{"compound": "ScAgSi", "space_group": "P-6m2", "method": "r²SCAN", "density of states within about 0.2 eV of the Fermi level [states/eV per atom]": 0.459, "mean Fermi velocity [10⁵ m/s]": 5.172, "Drude plasma energy (mean over directions) [eV]": 4.589, "Drude plasma energy (in the basal plane) [eV]": 3.982, "Drude plasma energy (along c) [eV]": 5.609, "resistivity times mean free path, ρλ (mean over directions) [10⁻¹⁶ Ω m²]": 13.94}
{"compound": "TiS2", "space_group": "Pca21", "method": "AM05", "theoretical smallest direct gap [eV]": 0.414}
{"compound": "KAuC2", "space_group": "P42/mmc, No. 131", "system": "under biaxial strain of -1.2% in the (001) plane", "method": "GGA-PBEsol", "static dielectric constant": 9.4}
{"compound": "V2WRu", "space_group": "Fm-3m, No. 225", "system": "at 3 gigapascals", "method": "HSE", "volume [Å³/atom]": 13.5}
{"compound": "CsIrO2", "space_group": "P-3m1, No. 164", "method": "SevenNet-l3i5 (machine-learned potential)", "lowest optical phonon at the zone centre (negative if imaginary) [cm⁻¹]": 40.28}
{"compound": "LaPtSn", "space_group": "P-6m2, No. 187", "system": "under biaxial strain of -3.6% in the (11-20) plane", "method": "r²SCAN", "volume [Å³/atom]": 24.2, "observed": "unstrained LaPtSn (Pnma): volume = 23.63 Å³/atom (diffraction)"}
{"compound": "RbLiS", "space_group": "P4/nmm, No. 129", "method": "GGA-PBEsol", "theoretical smallest direct gap [eV]": 2.932}
{"compound": "MgZn5O6", "space_group": "P31m", "method": "PET-MAD-S 1.6+D3(BJ) (machine-learned potential)", "remark": "without LO-TO splitting", "highest zone-center phonon frequency [cm-1]": 558}
{"compound": "MgCd2Zn2S5", "space_group": "Imm2", "method": "r²SCAN", "theoretical smallest direct gap [eV]": 2.181}
{"compound": "Ca2Ti2SnSiO10", "space_group": "C2, No. 5", "system": "under biaxial strain of +2.25% in the (010) plane", "method": "GGA-PBEsol", "remark": "without LO-TO splitting", "highest zone-center phonon frequency [cm-1]": 898}
{"compound": "GePbSi2C3Sn", "space_group": "Cm, No. 8", "method": "r²SCAN+SOC", "density of states within about 0.2 eV of the Fermi level [states/eV per atom]": 0.059}
{"compound": "Pb2F2ClBr", "space_group": "P4mm", "method": "M11", "theoretical band gap [eV]": 9.02}
{"compound": "rock-salt PbTe", "space_group": "Fm-3m", "system": "+2.25% uniaxial strain along [110], other dimensions held", "method": "GGA-PBEsol", "energy relative to the unstrained cell [meV/atom]": 4.032, "uniaxial stress, positive in tension [GPa]": 1.679}
{"compound": "Mg3AuAl3Si2", "space_group": "P-62m", "method": "GGA-PBEsol", "phonon-limited resistivity at 300 K [μΩ cm]": 18.5}
{"compound": "MoP", "space_group": "Cmcm", "method": "HISS", "density of states within about 0.2 eV of the Fermi level [states/eV per atom]": 0.398, "mean Fermi velocity [10⁵ m/s]": 6.659}
{"compound": "NiCo2Pd", "space_group": "P4mm, No. 99", "method": "PET-OMat-S (machine-learned potential)", "remark": "without LO-TO splitting", "highest zone-center phonon frequency [cm-1]": 252}